[MS-B86bl] TiWMn4 in F-43m, neutral Ti vacancy, 24-atom cell: density of states N(E) averaged over approximately E_F ± 0.4 eV = 1.242 states/eV per atom
[DFT (r2SCAN)] Hf3Zr3TaN8 in R-3m: density of states N(E) averaged over approximately E_F ± 0.4 eV = 0.277 states/eV per atom
[hybrid DFT (HSE06)] (11-20) CaHg2 surface in P6/mmm, 7.3-Å-thick slab (remark: doubtful: it includes the strain energy of another functional's geometry): surface energy per unit area = 0.72 J m-2
[DFT-LDA] (110) AuZr3 surface in P4/mmm, 11.3-Å-thick slab: density of states N(E) averaged over approximately E_F ± 0.2 eV = 1.279 states/eV per atom
[DFT (r2SCAN)] Ga2RhRu in P4/mmm, Ag atom occupying a Rh lattice site, 1/8 substitution: density of states N(E) averaged over approximately E_F ± 0.4 eV = 0.303 states/eV per atom
[PBEsol+D3] KTl in P63/mmc, Pb atom occupying a Tl lattice site (site 1 of 2), 1/16 substitution (remark: doubtful): net magnetic moment of the simulation cell (spin only) = 0.005 μB, max. atomic spin moment m_s = 0.001 μB
[hybrid DFT (HSE06)] Mo2SSeTe2, neutral missing Mo atom (next to 1 S, 2 Se and 3 Te) in a sheet, 36-atom cell, chemical potentials of the pure elements: energy of formation = 5.28 eV
[DFT-LDA] (001) Mo3Ti4 surface in C2/m, 10.4-Å-thick slab (remark: doubtful: it includes the strain energy of another functional's geometry): surface energy per unit area = 2.80 J m-2
[DFT (r2SCAN)] Br4I2K2Te in C2/m, neutral antisite I on the Te sublattice, 36-atom cell, chemical potentials of the pure elements: energy of formation = 2.54 eV
[hybrid DFT (HSE06)] Al2Ga3P3Sb2 in Imm2: cell parameter a = 4.056 Å, length of lattice vector b = 4.054 Å, unit cell dimension c = 28.69 Å, density = 4.221 g/cm^3, mean nearest-neighbour distance = 2.467 Å, mean Ga–neighbor distance (4 nearest neighbors) = 2.475 Å
[DFT (r2SCAN)] AuBaGe, thin (11-20)-oriented layer, ca. 9 Å thick, in the ordered crystal's own setting, outermost Ba sites occupied by Ca: work function Φ = 3.88 eV
[DFT (PBEsol)] B2LaOs2 in Fddd, neutral antisite La on the Os sublattice, 30-atom cell, chemical potentials of the pure elements: energy of formation = 1.87 eV
[hybrid DFT (HSE06)] θ-Al2Cu in I4/mcm, Ir substituting for Cu, 6.25% Ir: density of states N(E) averaged over approximately E_F ± 0.4 eV = 0.317 states/eV per atom
[DFT (PBEsol)] Rb2CuAuI2Br4 in Fmmm (remark: doubtful: the cell and its end members may not have kept one structure): alloy formation enthalpy from the I4/mmm parent compounds Rb2CuAuI6 and Rb2CuAuBr6 = -2.923 meV atom⁻¹
[HSE06+D3(BJ)] 4H-niobium(IV) selenide in P-6m2, Ag atom occupying a Nb lattice site (site 3 of 3), 1/12 substitution: density of states N(E) averaged over approximately E_F ± 0.4 eV = 0.567 states/eV per atom
[HISS] AuBaGdSe3 in Cmcm, neutral missing Se atom (next to 2 Au, 2 Ba and 2 Gd), periodic cell with 36 atoms (remark: doubtful: the step to a band edge, which was taken from another method's bands, may not hold here): theoretical widest gap in the density of states around E_F = 2.396 eV, theoretical HOMO-LUMO gap = 2.396 eV
[optB88-vdW] (100) HfNNb2 surface in P4/nmm, 9.7-Å-thick slab: density of states N(E) averaged over approximately E_F ± 0.2 eV = 0.885 states/eV per atom
[hybrid DFT (HSE06)] CdSe4Sn3 in R-3m, neutral interstitial Cu, 32-atom cell, chemical potentials of the pure elements (remark: doubtful: it includes the strain energy of another functional's geometry): energy of formation = 1.05 eV
[DFT-LDA] (10-10) Bi2In6Ni surface in P-62m, 20.6-Å-thick slab: work function Φ = 4.23 eV
[DFT (r2SCAN)] Ti5P3 in P63/mcm, neutral P vacancy, 32-atom cell: avg. 1NN radial relaxation around the defect (+ outward, − inward) = -0.018 Å, maximum displacement of a host atom from its unrelaxed position = 0.162 Å
[vdW-DF2] Hf3MnRu2 in P4/mmm: magnetic moment = 0.00 μB per atom
[DFT (r2SCAN)] MgNaSb in P4/nmm: cell parameter a = 4.641 Å, unit cell dimension c = 7.630 Å, density = 3.417 g/cm^3, mean nearest-neighbour distance = 2.989 Å, minimum distance between any two atoms = 2.890 Å; vs experiment: a = 4.653 Å
[PET-MAD-S 1.6 (machine-learned potential)] Ti3Cu4Ge2 in P31m, neutral Ge-on-Cu antisite (12-fold site), 27-atom cell, from the pure elements: energy of formation = 0.37 eV
[DFT (r2SCAN)] Co2CuSn4 in R-3m: density of states N(E) averaged over approximately E_F ± 0.2 eV = 0.514 states/eV per atom